DFT results

Ir2Si3 in P-3m1; DFT (r2SCAN); calculated density 10.74 g/cc; E_compound − E_competing phases 234 meV/atom; atomization energy per atom 6.10 eV atom⁻¹; density of states at the Fermi level 0.18 per eV per atom
Th5PrH3Se10 in P2_1/m; DFT (r2SCAN); average surface energy of the equilibrium crystal shape 0.43 J/m²; dominant facet family's share of the equilibrium crystal shape (ECS) area 31 %; equilibrium morphology flatness 1.19; elongation of the equilibrium crystal habit 2.31; Wulff crystal sphericity 0.83; energy of formation of a 5 nm nanocrystal -1.724 eV atom⁻¹
AlGa2InO6 in Pbcn; DFT (r2SCAN); magnetic moment 0.00 Bohr magnetons per atom
Si2OSe3 in P-4n2; hybrid DFT (HSE06); calculated VBM–CBM gap 3.11 eV
AgZn6Al17O32 in P-42m; DFT (r2SCAN); enthalpy of formation -2.89 eV atom⁻¹
pyrochlore-type Sc2Si2O7, compare: structure; RPBE; RPBE equilibrium volume 9.54 Å³/atom; formation energy computed using the RPBE functional -2.845 eV atom⁻¹ [measured: Sc2Si2O7 (C2/m): volume 11.47 Å³/atom (diffraction)]
Nb4Bi4O15Cl2 in P-1; r²SCAN+D4; G-modulus 45 GPa; E 113 GPa
W3Gd2O12 in Pbcn; DFT (r2SCAN) (remark: the magnetic order is undecided); magnetic moment 0.00 Bohr magnetons per atom
AlFe4Si in P3m1; DFT (r2SCAN); calculated density 6.62 g/cc; E_compound − E_competing phases 83 meV/atom; atomization energy per atom 4.64 eV atom⁻¹; density of states at the Fermi level 0.76 per eV per atom
SnCa3S4 in I4_132; hybrid DFT (HSE06); calculated VBM–CBM gap 2.65 eV
Hf3TiGe7TcF32 in P1; r²SCAN+rVV10; calculated density 4.78 g/cc; E_compound − E_competing phases 106 meV/atom; atomization energy per atom 4.95 eV atom⁻¹
IrAsSe in Pmn2_1; r²SCAN+rVV10; calculated density 10.51 g/cc; E_compound − E_competing phases 40 meV/atom; atomization energy per atom 5.04 eV atom⁻¹ [measured: IrAsSe (pyrite type, Pa-3): density 10.97 g/cm³ (298 K, X-ray density)]